Hf4Ni7PdSn4 intermetallic (space group P-43m) / DFT (PBEsol) / calculated band-gap energy: 0.0 eV
iron tungsten silicide Fe5WSi4 (space group P4/mmm), (110) surface, 3.8 Å slab / DFT (PBEsol) / calculated band-gap energy: 0.0 eV
AsCZr3 (space group Cmcm), (110) surface, 10.0 Å slab / HSE06 hybrid DFT / calculated band-gap energy: 0.0 eV
GeSc6Te5 (space group C2/m), (010) surface, 18.3 Å slab / DFT (PBEsol) / calculated band-gap energy: 0.0 eV
MgPt2Al intermetallic (space group I4/mmm), (100) surface, 4.1 Å slab / HSE06 hybrid DFT / calculated band-gap energy: 0.0 eV
ordered Sc0.5Ga0.5N (space group Cm), (010) surface, 8.4 Å slab / SG4 / calculated band-gap energy: 1.7 eV
ilmenite O3SnTi / HSE06 hybrid DFT / calculated band-gap energy: 1.9 eV; vs observed: band gap = 1.82 eV (powder, diffuse reflectance)
CsF6GeLi (space group C2) / r2SCAN meta-GGA / calculated band-gap energy: 7.1 eV
Ta5Pt intermetallic (space group Cmmm), (010) surface, 20.2 Å slab / HSE06 hybrid DFT / calculated band-gap energy: 0.0 eV
magnesium beryllium tin arsenide MgBeSn2As4 (space group I-4) / HISS / calculated band-gap energy: 1.6 eV
V4Cr3 (space group Cm), (010) surface, 7.2 Å film / HSE06 hybrid DFT / calculated band-gap energy: 0.0 eV
TiPt, (110) film, about 8 Å thick, with Au for the outermost Pt / HSE06 hybrid DFT / calculated band-gap energy: 0.0 eV
Th2Al2C3 (space group Pnnm) / optPBE-vdW / calculated band-gap energy: 0.0 eV
Mg5Pd6Sn intermetallic (space group P2/m), (001) surface, 19.9 Å slab / HSE03 / calculated band-gap energy: 0.0 eV
HfZrSn (space group P-62m), (10-10) surface, 20.0 Å film / HSE06 hybrid DFT / calculated band-gap energy: 0.0 eV
Pb2SeSn2Te3 (space group C2/m), (010) surface, 6.7 Å slab / r2SCAN meta-GGA / calculated band-gap energy: 0.0 eV
YScCu2Ga2 (space group P-3m1), (11-20) surface, 4.2 Å film / HSE12 / calculated band-gap energy: 0.0 eV
Nb4VSn2 intermetallic (space group R-3m), (0001) surface, 13.1 Å slab / DFT-LDA / calculated band-gap energy: 0.0 eV
platinum palladium germanide PtPdGe2 (space group Pmn2_1) / HSE06 hybrid DFT / calculated band-gap energy: 0.0 eV
LiYS2 (space group I41/amd), (001) surface, 11.0 Å film / HISS / calculated band-gap energy: 3.2 eV
TiSn2 intermetallic (space group Fddd) / HSE06 hybrid DFT / calculated band-gap energy: 0.0 eV
titanium molybdenum nitride Ti3MoN2 (space group C2/m), (110) surface, 11.3 Å slab / DFT (PBEsol) / calculated band-gap energy: 0.0 eV
IrCoAl2 intermetallic (space group P4/mmm) / BEEF-vdW / calculated band-gap energy: 0.0 eV
Ru3RhAl4 intermetallic (space group I4/mmm), (100) surface, 6.3 Å slab / DFT (PBEsol) / calculated band-gap energy: 0.0 eV